Calculated properties

Formula; Symmetry; System; Functional; Average volume per atom [A^3/atom]; lab value
Hf3Zr5N8; P3m1, #156; -; r²SCAN; 11.9; -
InGa3Te4; P3m1, #156; -; PBE+D3(BJ); 31.0; -
cubic CaTiO3; Pm-3m; -; r²SCAN; 11.5; CaTiO3 (Pnma): volume 11.18 Å³/atom (298 K, diffraction)
ω-tungsten diboride; -; (10-10) biaxial strain, ε = +1%; GGA-PBE; 9.4; unstrained WB2 (P63/mmc): volume 8.91 Å³/atom (diffraction)
Pb2SSe; R-3m, #166; -; GGA-PBEsol; 27.0; -
Ba2CuWO6; I4/mmm, #139; -; GGA-PBEsol; 13.2; Ba2CuWO6 (I4/m): volume 13.37 Å³/atom (diffraction)
HgZnTe2; P3m1, #156; (0001) biaxial strain, ε = +0.75%; LDA; 31.1; -
CuTaSe3; Amm2, #38; -; PET-OMAD-S (machine-learned potential); 19.8; -
CdHgSe2; P-4m2, #115; -; PBE+D3(BJ); 29.1; -
LiFeNbO4; Imma, #74; +1.2% strain applied along the [100] axis; LDA; 10.7; -
B20 nickel monosilicide; P213, #198; (001) biaxial strain, ε = +1.6%; LDA; 10.9; unstrained NiSi (Pnma): volume 12.10 Å³/atom (diffraction)
Sc3In2N5; R-3m, #166; -; GGA-PBEsol; 11.7; -
orthorhombic platinum monosilicide; Pnma, #62; -; GGA-PBE; 15.4; volume 14.79 Å³/atom (diffraction)
LaFeNi4; P-6m2, #187; (11-20) biaxial strain, ε = -1.2%; CHGNet 0.3.0 (machine-learned potential); 14.4; -
FePd2PtNi4; P4mm, #99; -; GGA-PBE; 12.8; -
MnIrAl2; P4/mmm; -; SevenNet-0 (machine-learned potential); 13.5; -
diindium monoxide; Pn-3m, #224; -; RPBE; 23.4; -
beta-CdH2O2; -; +4.5% strain applied along the [11-20] axis; LDA; 9.4; unstrained CdH2O2 (Cm): volume 9.85 Å³/atom (diffraction)
osmium; P63/mmc, #194; -; CHGNet 0.3.0 (machine-learned potential); 14.4; volume 13.99 Å³/atom (diffraction)
Mo4AlC3; P63/mmc, #194; +3% strain applied along the [11-20] axis; r²SCAN; 12.3; -
Ag2GaAlS4; Fmm2; -; GGA-PBE; 21.9; -
Sn; Immm; -; GGA-PBE; 27.8; Sn (I41/amd): volume 27.05 Å³/atom (diffraction)
CdZrCSe; P3m1, #156; +2% strain applied along the [0001] axis; GGA-PBE; 23.5; -
RuNiAl2; P4mm; -; MACE-MPA-0 (machine-learned potential); 12.9; -